{"compound": "Sr3CdSb2O9", "space_group": "P-3m1", "method": "HSE06", "computed Eg (direct) [eV]": 2.475}
{"compound": "C10H6S2", "space_group": "P-1", "system": "at 3 GPa", "method": "r2SCAN", "computed Eg (direct) [eV]": 2.259}
{"compound": "CuCoF4", "space_group": "Immm", "method": "PBEsol", "cell volume per atom [A^3/atom]": 11.3}
{"compound": "MnIr2Sn", "space_group": "Fm-3m", "method": "PBEsol", "lowest zone-center optical phonon frequency (negative if imaginary) [cm-1]": 124.7}
{"compound": "CoCu7", "space_group": "P-6m2", "method": "OFR2", "remark": "doubtful: it includes the strain energy of another functional's geometry", "heat of formation [eV per atom]": 0.10}
{"compound": "Ti3ZnIn2", "space_group": "P4/mmm", "method": "PBEsol", "heat of formation [eV per atom]": -0.21}
{"compound": "GaB3N2As2", "space_group": "P-6m2", "method": "HSE06", "computed E_gap [eV]": 0.00}
{"compound": "Ge9Sn", "space_group": "I-4", "system": "-1.6% biaxial strain in the (001) plane", "method": "GFN1-xTB (tight binding)", "computed E_gap [eV]": 0.00, "experimental value": "Ge0.9Sn0.1 (alloy, Fd-3m): smallest direct gap 0.53 eV (film, 59 nm, 82 K, photovoltage spectroscopy)"}
{"compound": "K3Na6SbAs2O12", "space_group": "I222", "system": "on the lattice of Rb3Na6SbAs2O12", "method": "HSE06", "mean distance to the closest neighbouring atom [Å]": 2.040, "mean first-shell distance at the K site [Å]": 2.937}
{"compound": "CrMnF6", "space_group": "R-3", "system": "on the lattice of CrNiF6", "method": "r2SCAN+rVV10", "net spin moment [Bohr magnetons per atom]": 0.12}
{"compound": "C20H16Br2", "space_group": "P-1", "method": "PET-OMat-S+D3(BJ) (machine-learned potential)", "cell volume per atom [A^3/atom]": 10.3, "experimental value": "volume 10.60 Å³/atom (133 K, diffraction)"}
{"compound": "CdHg5S2Te4", "space_group": "P3m1", "method": "SG4", "stiffness matrix element C44 [GPa]": 11.58, "ν (Hill average)": 0.362, "speed of sound (longitudinal, polycrystalline) [km s⁻¹]": 2.888, "polycrystalline transverse sound velocity [km s⁻¹]": 1.341, "Debye temperature from elastic constants [K]": 142.7}